PET-OMAD-S (machine-learned potential) run on Ag4Al7 [C2/m] finished: average volume per atom = 16 Å³ per atom
PBEsol+D3 run on Mg3HgSe4 [P-43m] finished: average volume per atom = 26 Å³ per atom
PET-OMat-S+D3(BJ) (machine-learned potential) run on mercuric selenide (HgSe) [#62] finished: average volume per atom = 26 Å³ per atom; vs observed: HgSe (F-43m): volume = 28.15 Å³/atom (diffraction)
MACE-MPA-0 (machine-learned potential) run on Ru2ZnO6 [P42/mnm] finished: average volume per atom = 11 Å³ per atom
PET-OMAD-S+D3(BJ) (machine-learned potential) run on tritin tetroxide (Sn3O4) [#14] finished: average volume per atom = 15 Å³ per atom
DFT-HSE06 run on CsKNa2Te2 [#164] finished: average volume per atom = 38 Å³ per atom
DFT-PBEsol run on NdNi2Sb2 [P4/nmm] finished: average volume per atom = 19 Å³ per atom
PET-MAD-S 1.6 (machine-learned potential) run on Cu4Zn3 [C2/m] finished: average volume per atom = 12 Å³ per atom
r²SCAN+rVV10 run on TaIr [#141] finished: average volume per atom = 16 Å³ per atom; vs observed: TaIr (Pmma): volume = 15.47 Å³/atom (diffraction)
DFT-PBEsol run on Cu3VSe2S2 [#35] finished: average volume per atom = 20 Å³ per atom
DFT-r2SCAN run on NbIrPb [#216] finished: average volume per atom = 21 Å³ per atom
OFR2 run on MoPt3 [#194] finished: average volume per atom = 15 Å³ per atom